Computed values

perovskite strontium ferrate(IV), +1.5% uniaxial strain along [001] by r²SCAN+rVV10 => net moment 0.78 μB per atom [measured: unstrained SrFeO3 (Pm-3m): saturation moment per atom 0.7 μB (in a saturating field, 4 K, pulsed-field magnetization along [111])]